Computed values

* orthorhombic ordered LaIn0.5Ga1.5Al2 (Amm2, #38): MACE-MPA-0 (machine-learned potential) bulk modulus 68 GPa
* trigonal HfNb3Ti2N6 (P3m1, #156): r2SCAN density of states within about 0.4 eV of the Fermi level 0.336 states/eV per atom
* tetragonal TiPt2Ni (P4/mmm, #123): r2SCAN computed band gap 0.00 eV
* orthorhombic In3Ga2AlAs6 (Pmm2, #25): PBEsol lowest optical phonon at the zone centre (negative if imaginary) 40.65 cm⁻¹, mean lattice thermal conductivity at 300 K 12.82 W/(m K), mean lattice thermal conductivity at 300 K with a single isotope of each element 12.86 W/(m K)
* trigonal PbP (P-3m1, #164): LDA (remark: doubtful) density of states within about 0.2 eV of the Fermi level 0.544 states/eV per atom
* chalcopyrite CdGeAs2 (I-42d): HISS computed smallest direct gap 0.775 eV; vs observed: band gap 0.57 eV
* monoclinic NaYAs2O7 (C2, #5), +2% uniaxial strain along [100]: r2SCAN+D3(BJ)-ATM mean electronic relative permittivity 2.889, long-wavelength refractive index (mean over directions) 1.700
* L12 Ni3Co (Pm-3m, #221): SOGGA (remark: without LO-TO splitting) highest zone-center phonon frequency 297 cm-1